Computed values

intermetallic Mo<sub>6</sub>RuAg (space group Pm-3, cubic) by GGA-PBEsol -> cell volume per atom 15 Å3/atom
α-diplatinum silicide by r²SCAN -> cell volume per atom 15 Å3/atom; vs lab value: volume 15.49 Å³/atom (diffraction)